First-principles data

| Crystal | Space group | measured | Theory | Result |
|---|---|---|---|---|
| SrCaNb2O6 | P4/mmm | - | PBE | ρ 5.153 g cm⁻³; mean nearest-neighbour distance 2.181 Å; a 4.041 Å; cell parameter along the c axis 8.081 Å; ⟨dNN⟩ (Nb site, 6-fold coordination) 2.020 Å |
| SbS2 | C2/c | - | PBEsol | ρ 4.436 g cm⁻³; mean nearest-neighbour distance 2.519 Å; a 15.01 Å; unit cell dimension b 5.762 Å; cell parameter along the c axis 6.639 Å; β angle of the conventional unit cell 104.3 deg |
| ScAlO3 | R3c | ScAlO3 (perovskite, Pnma): density = 4.28 g/cm³ | PBEsol | ρ 4.062 g cm⁻³; mean nearest-neighbour distance 1.917 Å; a 5.073 Å; cell parameter along the c axis 13.20 Å; ⟨dNN⟩ (Sc site, 6-fold coordination) 2.120 Å |
| In6NAs5 | P3m1 | - | r²SCAN | ρ 5.681 g cm⁻³; mean nearest-neighbour distance 2.522 Å; a 4.200 Å; cell parameter along the c axis 20.61 Å; ⟨dNN⟩ (N site, 4-fold coordination) 2.398 Å |
| T′-La2CuO4 | - | a = 3.814, c = 13.15 Å (tetragonal, tetragonal approximation of orthorhombic structure); La2CuO4 (Cmce): density = 7.03 g/cm³ (single crystal, annealed in N2) | PBEsol | ρ 6.867 g cm⁻³; mean nearest-neighbour distance 2.194 Å; a 3.962 Å; cell parameter along the c axis 12.49 Å; ⟨dNN⟩ (La site, 8-fold coordination) 2.533 Å |
| NbWGe2Si2 | Amm2 | - | r²SCAN | ρ 8.947 g cm⁻³; mean nearest-neighbour distance 2.672 Å; a 4.665 Å; unit cell dimension b 4.665 Å; cell parameter along the c axis 8.157 Å; ⟨dNN⟩ (Nb site, 10-fold coordination) 2.699 Å |
| niccolite (NiAs) | - | density = 7.8 g/cm³ (niccolite, specific gravity), a = 3.602, c = 5.009 Å (nickeline) | PBEsol | ρ 7.989 g cm⁻³; mean nearest-neighbour distance 2.419 Å; a 3.601 Å; cell parameter along the c axis 4.946 Å; ⟨dNN⟩ (As site, 6-fold coordination) 2.419 Å |
| Ge2N2O | Cmc21 | a = 9.312, b = 5.755, c = 5.105 Å (time-of-flight neutron diffraction, on the paper's own axes) | PBEsol | ρ 4.536 g cm⁻³; mean nearest-neighbour distance 1.791 Å; a 9.343 Å; unit cell dimension b 5.784 Å; cell parameter along the c axis 5.128 Å; ⟨dNN⟩ (Ge site, 4-fold coordination) 1.817 Å |
| LaScO3 | R-3c | LaScO3 (perovskite, Pnma): density = 5.786 g/cm³ (from unit-cell volume) | r²SCAN | ρ 5.793 g cm⁻³; mean nearest-neighbour distance 2.145 Å; a 5.765 Å; cell parameter along the c axis 13.86 Å; ⟨dNN⟩ (La site, 3-fold coordination) 2.365 Å |
| MgMn4O8 | R-3m | - | PBEsol | ρ 4.608 g cm⁻³; mean nearest-neighbour distance 1.923 Å; a 5.593 Å; cell parameter along the c axis 14.85 Å; ⟨dNN⟩ (Mg site, 6-fold coordination) 2.126 Å |
| Sc5Al2As7 | C2/m | - | r²SCAN | ρ 4.753 g cm⁻³; mean nearest-neighbour distance 2.656 Å; a 12.18 Å; unit cell dimension b 5.439 Å; cell parameter along the c axis 8.542 Å; β angle of the conventional unit cell 97.52 deg |
| ScBN2 | P-6m2 | - | rev-vdW-DF2 | ρ 3.413 g cm⁻³; mean nearest-neighbour distance 1.835 Å; a 3.011 Å; cell parameter along the c axis 15.58 Å; ⟨dNN⟩ (Sc site, 3-fold coordination) 1.901 Å |